DFT results

jalpaite Ag3CuS2
functional: r2SCAN
average volume per atom: 18.4 Å³/atom
expt.: volume = 18.41 Å³/atom (diffraction)

NiSO4·H2O (C2/c)
functional: rVV10
ΔHf: -1.20 eV per atom

rhombohedral Bi2Se3 (R-3m)
functional: revTPSS
ΔHf: -0.42 eV per atom
expt.: formation enthalpy = -145.5 kJ/mol (298.15 K, selected average of experimental determinations)

manganese diiodide (P-3m1)
functional: revPBE+D3
remark: D3 may have made this false
spin magnetic moment μS on the manganese atom: 4.38 Bohr magnetons
expt.: ordered moment = 4.6 μB (hexagonal, for Mn, neutron diffraction)

m-zirconium oxide
functional: revTPSS
ΔHf: -3.47 eV per atom
expt.: formation enthalpy = -1097.5 kJ/mol (baddeleyite, 298 K)

K4Si23 clathrate
functional: HSE06
lattice parameter along the a axis: 10.282 Å
expt.: a = 10.275 Å (clathrate I)

1T-tin(IV) selenide (P-3m1)
functional: HSE06
ΔHf: -0.39 eV per atom
expt.: formation enthalpy = -124.7 kJ/mol, or -0.4308 eV/atom (298 K)

strontium hafnium oxide (Pnma)
functional: rVV10
average volume per atom: 14.1 Å³/atom

Pr2Te4O11 (C2/c)
functional: MS2
ΔHf: -1.89 eV per atom

schreibersite (triiron phosphide)
functional: LDA
spin magnetic moment μS on the iron atom: 1.79 Bohr magnetons
expt.: ordered moment = 2.12 μB (for Fe, neutron diffraction)

wurtz-stannite Cu2MgSiS4
functional: PBEsol
lattice parameter along the a axis: 7.518 Å
length of lattice vector b: 6.347 Å
cell parameter along the c axis: 6.131 Å
expt.: a = 7.563, b = 6.448, c = 6.179 Å (single crystal, single-crystal X-ray diffraction, on the paper's own axes)

fcc palladium
functional: optB86b-vdW
lattice parameter along the a axis: 3.909 Å
expt.: a = 3.89 Å (cubic)

VOCl (Pmmn)
functional: r2SCAN+rVV10
calculated smallest direct band-gap energy Eg,dir: 0.93 eV
expt.: band gap = 2.0 eV

α-trizinc diphosphide
functional: optB88-vdW
longitudinal elastic wave velocity: 4.78 km/s
transverse sound velocity vt: 2.56 km/s
T_Debye: 317 K
expt.: longitudinal speed of sound = 5.29 km/s (polycrystal, ultrasonic), transverse speed of sound = 2501 m/s, or 2.501 km/s (polycrystal, ultrasonic), Debye temperature = 284 K (300 K)

cubic strontium dichloride
functional: r2SCAN+D4
bulk modulus: 39 GPa
expt.: bulk modulus = 34.3 GPa

CaPtO3 (Cmcm)
functional: vdW-DF2
elastic tensor component C33: 269 GPa
elastic tensor component C44: 59.2 GPa
elastic tensor component C66: 65.9 GPa